A 2D form of ordered AgBr₀.₅I₀.₅ was studied in MS2, where its calculated smallest direct gap equals 1.990 eV.
Within r2SCAN0, CuAgC₄N₆ in Amm2 (-1% biaxial strain in the (001) plane) is found to have a calculated smallest direct gap of 4.732 eV.
CS₁₄ in R3̄m (at 6 GPa) was studied in HSE06+D3(BJ), where its calculated smallest direct gap equals 3.061 eV and its directionally averaged hole effective mass (harmonic mean) equals 1.372 m₀.
Bi₂SbAsS₆Se₂ in P1 was studied in r²SCAN, where its calculated smallest direct gap equals 1.642 eV.
Within HSEsol, ScGe3S6H3 in R3m is found to have a calculated smallest direct gap of 2.064 eV.
Cs₂Se₅ in C2/m was studied in HSE, where its calculated smallest direct gap equals 1.711 eV.
C₂I₄O₂Pt₂ in C2/c (+0.8% biaxial strain in the (010) plane) was studied in sX-LDA, where its calculated smallest direct gap equals 2.143 eV.
Within DFT-LDA, anatase HfO2 in I41/amd is found to have a calculated smallest direct gap of 4.547 eV. In experiments on HfO2 (monoclinic, P21/c), the smallest direct gap is 5.61 eV (powder, 300 K, diffuse reflectance).
ZrPt₂S₆ in C2/m was studied in CAM-B3LYP, where its calculated smallest direct gap equals 4.781 eV.
Within mBEEF, Sr₂Sc₂Se₅ in Ima2 is found to have a calculated smallest direct gap of 1.841 eV.
Within HSE, ordered Mg₀.₂₅Zn₀.₇₅Se₀.₂₅Te₀.₇₅ in P3m1 (on the lattice of MgCd3SeTe3) is found to have a calculated smallest direct gap of 1.187 eV and a directionally averaged hole effective mass (harmonic mean) of 0.299 m₀.
PdN₂F₁₄ in I4/m (+1.5% biaxial strain in the (001) plane) was studied in DD-RSH-CAM, where its calculated smallest direct gap equals 9.635 eV.
Within HSE, Mg₂CuGaSe₄ in I4̄ (at 6 GPa) is found to have a calculated smallest direct gap of 2.613 eV and a directionally averaged hole effective mass (harmonic mean) of 0.477 m₀.
Cu₂ScAlSe₄ in Aem2 was studied in r²SCAN, where its calculated smallest direct gap equals 0.514 eV.
Li₂PbF₆ in P3̄1m was studied in HSE, where its calculated smallest direct gap equals 5.286 eV.
C₆F₄I₂ in P2₁/c (+2% biaxial strain in the (001) plane, other dimensions held) was studied in DD-r2SCANH, where its calculated smallest direct gap equals 5.691 eV.